First-principles data

formula	space group	case	lab value	functional	remark	V/N [Å³/atom]
sodium lead tin oxide Na2PbSnO4	P-6m2	-	-	PBEsol	-	15.9
Sn2Ge2SSe3	I4/mmm	-	-	SCAN	-	24.0
YFe3B4O12	R32	P = 16 GPa	-	CHGNet 0.3.0 (machine-learned potential)	-	9.4
MnAlSn intermetallic	P4/nmm	moments aligned in the same direction	-	PBEsol	-	16.8
Na2TcFCl5	I4mm	-	-	r2SCAN	-	22.2
tetragonal CaTiO3	I4/mcm	+1.6% uniaxial strain along [100]	unstrained CaTiO3 (I4/mcm): volume 11.76 Å³/atom (298 K, diffraction)	PET-OMAD-S (machine-learned potential)	-	11.1
Ti6C2O	P4_2/mnm	-	-	CHGNet 0.3.0 (machine-learned potential)	-	13.0
cesium potassium lead arsenide CsKPb2As2	P3m1	-	-	PBEsol	-	34.7
WMo4Si3	I4/mcm	-	-	PET-MAD-S 1.6 (machine-learned potential)	-	14.3
Ni3Si	Pm-3m	-	-	r2SCAN	-	10.4
lutetium tantalate	Cmc2_1	-	LuTaO4 (P2/c): volume 11.92 Å³/atom (diffraction)	r2SCAN	-	13.1
ilmenite zinc metastannate	-	-2% axial strain in the [0001] direction	-	r2SCAN	-	11.3
Pd2AgCu2In intermetallic	P-6m2	P = 12 GPa	-	PBEsol	-	13.8
Ti2Ni3 intermetallic	Cmcm	-	-	MEAM (force field)	doubtful: it relaxed to a cell whose proportions differ from the given one's by over 8%	13.1
tantalum niobium chromium nitride TaNb2Cr2N5	Imm2	-	-	r2SCAN	-	10.1
MgO	Pm-3m	-	MgO (Fm-3m): volume 9.34 Å³/atom (296 K, diffraction)	MACE-MPA-0 (machine-learned potential)	-	9.1